Calculated properties

Crystal  Theory  Volume [A^3/atom]  observed
skutterudite rhodium triantimonide  r²SCAN+D3  25  volume 24.59 Å³/atom (diffraction)